K5AuO2I2 (Pbam): theory against experiment

Volume: calculated: PET-OMat-S+D3(BJ) (machine-learned potential) 27.59 Å³/atom; r2SCAN+rVV10 27.12 Å³/atom; DFT (PBE) 29.23 Å³/atom; WC 27.29 Å³/atom; r2SCAN meta-GGA 27.92 Å³/atom; DFT (PBEsol) 27 Å³/atom | experiment: 27.84 Å³/atom (diffraction)